Computed values

Calculations on SnC (Fm-3m) with MS2 yield a density of states within about 0.2 eV of the Fermi energy of 0.384 states/eV per atom and a mean magnitude of the group velocity on the Fermi surface of 6.466 10⁵ m/s.

Calculations on SnGeSi6 (P-42m) with MACE-MPA-0 (machine-learned potential) yield a second-order elastic constant C44 of 45.12 GPa, an isotropic Poisson ratio (VRH) of 0.289, an empirically estimated Vickers hardness of 5.805 GPa, a polycrystalline P-wave velocity of 6.253 km/s, an isotropic aggregate V_S of 3.406 km/s and a θ_D from the mean sound velocity of 400.4 K.

When La2Mn2O3Se2 (tetragonal layered, I4/mmm) is measured, the ordered moment is 4.5 μB (for Mn, neutron powder diffraction). With PBE, we obtain for La2Mn2O3Se2 (I4/mmm, #139) (spins alternating (101) planes) a maximum atom-resolved spin moment of 3.722 Bohr magnetons and an E − E_FM (FM-initialized reference) of -258.9 meV per Mn atom.

Calculations on Cs3TiF7 (P4/mbm, #127) with PBE yield an E_form of -3.17 eV/atom.

With MACE-MPA-0 (machine-learned potential), we obtain for RuRhAl2 (P4/mmm, #123) (+2% uniaxial strain along [110], other dimensions held) a frequency of the lowest Γ-point optical mode (negative values denote imaginary frequencies) of 123.8 cm-1.

Calculations on CrFe3O6 (R3) (on the lattice of TiFe3O6) with PBE yield a density of states within about 0.2 eV of the Fermi energy of 0.581 states/eV per atom, a spin polarization around the Fermi energy of -6.42 % and a maximum atom-resolved spin moment of 3.726 Bohr magnetons.

With PET-OMat-S (machine-learned potential), we obtain for AuAgSn2 (P-3m1, #164) a bulk elastic modulus of 63 GPa.

With r2SCAN+rVV10, we obtain for β-Si3N4 a harmonic average of the effective mass of holes over crystal directions of 1.005 mₑ.